| Compound | Space group | Theory | Result | expt. |
|---|---|---|---|---|
| monoclinic caesium carbonate | P21/c | r2SCAN meta-GGA | lattice constant a 6.105 Å; b lattice parameter 10.106 Å; lattice constant c 8.301 Å; β angle 97.15 ° | - |
| triclinic La4Cu6MnS10 | P-1 | r²SCAN+D4 | lattice constant a 6.561 Å; b lattice parameter 7.280 Å; lattice constant c 8.786 Å; α 83.54 °; β angle 74.31 °; unit cell angle ∠(a, b) 89.90 ° | - |
| NdB6 | Pm-3m | DFT (PBEsol) | lattice constant a 4.109 Å | a = 4.126 Å (CaB6 type, single crystal, X-ray diffraction) |
| Fe2MnSi | Fm-3m | revTPSS | lattice constant a 5.527 Å | a = 5.669 Å (X-ray diffraction) |
| β-Ga2O3 | C2/m | r2SCAN meta-GGA | lattice constant a 12.257 Å; b lattice parameter 3.039 Å; lattice constant c 5.808 Å; β angle 103.80 ° | a = 12.219, b = 3.04, c = 5.805 Å (monoclinic beta, ceramic, powder XRD, on the paper's own axes) |
| monoclinic manganese phosphorus trisulfide | C2/m | HSE06 hybrid DFT | lattice constant a 6.086 Å; b lattice parameter 10.542 Å; lattice constant c 7.594 Å; β angle 105.36 ° | a = 6.083, b = 10.534, c = 6.801 Å (powder XRD refinement, on the paper's own axes) |
| 1T-titanium ditelluride | - | DFT (PBE) | lattice constant a 3.759 Å; lattice constant c 6.976 Å | a = 3.763 Å (CdI2 type) |
| monoclinic Cs3Nb2AsSe11 | Cc | PBE0 | lattice constant a 15.491 Å; b lattice parameter 14.332 Å; lattice constant c 10.398 Å; β angle 96.81 ° | - |
| sillenite-type Bi12GeO20 | - | revTPSS | lattice constant a 10.148 Å | a = 10.146 Å (cubic, 298 K) |
| hexagonal LuCo3B2 | P6/mmm | vdW-DF2 | lattice constant a 5.047 Å; lattice constant c 3.062 Å | a = 4.959, c = 3.035 Å (298 K) |
| monoclinic Ba2V2Te2O11 | P21/m | B3LYP | lattice constant a 7.720 Å; b lattice parameter 7.791 Å; lattice constant c 9.819 Å; β angle 94.23 ° | - |
| tetragonal CsAuBr3 perovskite | - | MS2 | lattice constant a 7.760 Å; lattice constant c 11.490 Å | a = 7.759, c = 11.308 Å (tetragonal distorted perovskite, powder X-ray diffraction) |
| 2H-molybdenum diselenide | - | HSE06 hybrid DFT | lattice constant a 3.282 Å; lattice constant c 14.598 Å | a = 3.289, c = 12.92 Å (2H, powder X-ray diffraction) |
| B11 TiAg | P4/nmm | vdW-DF-cx | lattice constant a 2.882 Å; lattice constant c 8.037 Å | a = 2.903 Å |
| TlBiTe2 | R-3m | r2SCAN meta-GGA | lattice constant a 4.554 Å; lattice constant c 23.840 Å | a = 4.526, c = 23.12 Å (X-ray diffraction) |
| wurtzite zinc sulphide | - | DFT (PBE) | lattice constant a 3.850 Å; lattice constant c 6.310 Å | a = 3.823, c = 6.256 Å (wurtzite) |